DFT results

Within DFT-PBE, SiGe [No. 11] (+2% biaxial strain in the (001) plane) is found to have an atomic volume of 22.8 A^3/atom.
Within DFT-PBEsol, LuYAl2O6 [P4/mmm] (at 3 GPa) is found to have an atomic volume of 9.8 A^3/atom.
Within DFT-PBEsol, ReWMo2O12 [I4mm] (+2.4% uniaxial strain along [001]) is found to have an atomic volume of 13.9 A^3/atom.
Within DFT-PBEsol, scandium sesquioxide [No. 12] is found to have an atomic volume of 11.9 A^3/atom. When Sc2O3 (Ia-3) is measured, the volume is 11.89 Å³/atom (296 K, diffraction).
Bi4P2Te5Se [No. 156] was studied in PBE+D3(BJ), where its atomic volume equals 29.1 A^3/atom.
Within PBE+D3(BJ), magnesium tin oxide (MgSn7O8) [No. 107] is found to have an atomic volume of 17.4 A^3/atom.
WC3O8 [No. 5] was studied in DFT-PBEsol, where its atomic volume equals 9.3 A^3/atom.
cobalt palladium silicide (Co3PdSi4) [No. 146] (+2% biaxial strain in the (10-10) plane) was studied in GFN1-xTB (tight binding), where its atomic volume equals 12.5 A^3/atom.
Within rev-vdW-DF2, Sn3Pb3C4Ge2 [No. 156] (at 4.5 GPa) is found to have an atomic volume of 20.5 A^3/atom.
Within DFT-PBEsol, Na2MgGeO4 [No. 12] (-1.5% biaxial strain in the (001) plane) is found to have an atomic volume of 10.1 A^3/atom.
3R-copper indium oxide was studied in PET-OMat-S+D3(BJ) (machine-learned potential), where its atomic volume equals 13.9 A^3/atom. Experiment gives it a volume of 13.60 Å³/atom (diffraction).
Al3P2As [No. 44] was studied in PET-OMat-S+D3(BJ) (machine-learned potential), where its atomic volume equals 21.0 A^3/atom.